Formula, Symmetry, System, Functional, Remark, Result, expt.
BaPO₃, No. 14, -, AM05, -, hole mass (harmonic mean over directions) 3.120 m_e, -
AlInGa₂S₆, No. 146, sheared by +5.4% between the [0001] and [11̄00] axes, HSE06@PBE, "doubtful: the step to a band edge, which was taken from another method's bands, may not hold here", theoretical band gap 1.9 eV, -
CaZnAsI, Pmm2, -, WC, -, theoretical smallest direct gap 1.549 eV, -
BaPbZr2O6, P4/mmm, -0.8% uniaxial strain along [001], PET-OMAD-S (machine-learned potential), -, volume 14 Å³/atom, -
TiSiO₄, No. 216, -, GGA-PBE, -, theoretical smallest direct gap 4.132 eV, -
CuAu-ordered GaAlN₂, -, "biaxial ε∥ = -1%, (001) plane", vdW-DF, -, "energy relative to the unstrained cell 1.868 meV/atom; mean in-plane stress, positive in tension -2.638 GPa", -
RhSi, No. 14, -, GGA-PBE, -, volume 14 Å³/atom, volume = 13.04 Å³/atom (diffraction)
Co₃Pt₂Cu₃, No. 115, -, GGA-PBEsol, -, net magnetic moment 0.7 μB/atom, -
wurtzite AlAs, -, -, GW (G₀W₀@PBE), -, theoretical band gap 2.4 eV, AlAs (F-43m): band gap = 2.15 eV (300 K)
Bi₂TiWO₈, No. 5, "under uniaxial strain of +2.4% in the [010] direction, other dimensions fixed", GGA-PBE, -, mean distance to the nearest neighbour 1.948 Å; shortest distance from W to its first shell of neighbours 1.837 Å; longest distance from W to its first shell of neighbours 1.896 Å, -
CdZn₄S₅, No. 119, fixed CdZn₄Se₅ cell, GGA-PBE, -, theoretical smallest direct gap 1.154 eV, "CdZn4S5 (alloy, F-43m): band gap = 3.25 eV (film, 190 nm, optical absorption)"
MnFeO₃, No. 161, -, GGA-PBEsol, -, formation energy -1.5 eV/atom, -